Formula  Symmetry  Theory  Remark  Highest zone-center phonon frequency [cm-1]  lab value
orthorhombic Cu2MgGeSe4  Pmn21, orthorhombic  r2SCAN  without LO-TO splitting  292  -
YAG (Y3Al5O12)  Ia-3d, cubic  r2SCAN  without LO-TO splitting  867  highest zone-centre phonon = 857 cm⁻¹ (garnet, powder, 300 K, Raman spectroscopy)
monoclinic Li2ZnGeO4  Pc, monoclinic  r2SCAN  without LO-TO splitting  751  -
Li2ZnSiSe4  I-4  r2SCANh  without LO-TO splitting  420  -
monoclinic Zr5Ti7O24 (zirconium titanium oxide)  Pc, monoclinic  r2SCANh  without LO-TO splitting  886  -
tetragonal TlAlTe2 (thallium aluminum telluride)  I4/mcm, tetragonal  r2SCAN+rVV10  without LO-TO splitting  342  -
monoclinic Mg2ZnS3 (magnesium zinc sulfide)  Cc, monoclinic  r2SCAN+rVV10  without LO-TO splitting  362  -
monoclinic LuP3O9  Cc, monoclinic  r2SCAN+rVV10  without LO-TO splitting  1330  -
pyrochlore Cd2Nb2O7  -  r2SCAN  without LO-TO splitting  889  -
orthorhombic CaHfO3  Pnma  r2SCAN  without LO-TO splitting  794  -
tetragonal Cd3BeSe4 (cadmium beryllium selenide)  I-42m, tetragonal  r2SCAN  without LO-TO splitting  442  -
Mg5VO6  C2/m  r2SCAN+U  without LO-TO splitting  586  -
Ca3In2O6  Pmc21  r2SCANh  without LO-TO splitting  631  -
orthorhombic Ba2CoO3 (barium cobalt oxide)  Immm, orthorhombic  r2SCAN+rVV10  without LO-TO splitting  510  -
Na2AgP  Cmcm  r2SCAN+rVV10  without LO-TO splitting  322  -
stannite Ag2ZnSnS4  -  HSEsol  without LO-TO splitting  354  -
orthorhombic CaIn2O4 (calcium indium oxide)  Pnma, orthorhombic  r2SCANh  without LO-TO splitting  670  -
monoclinic Na6Ni3MnSb2O12  P2, monoclinic  r2SCAN+U  without LO-TO splitting  623  -
m-HfO2  -  HSE06  without LO-TO splitting  774  highest zone-centre phonon = 773 cm⁻¹ (Raman scattering)
Aurivillius-phase SrBi2Nb2O9  Cmc21, orthorhombic  HSEsol  without LO-TO splitting  922  -
orthorhombic SiSe  Cmc21, orthorhombic  r2SCAN+D4  without LO-TO splitting  526  -
Sr4V4O11  C2  r2SCAN  without LO-TO splitting  814  -
triclinic SrLa2Bi2Mg3O12  P1, triclinic  r2SCANh  without LO-TO splitting  648  -
sulvanite Cu3NbSe4  -  HSEsol  without LO-TO splitting  329  -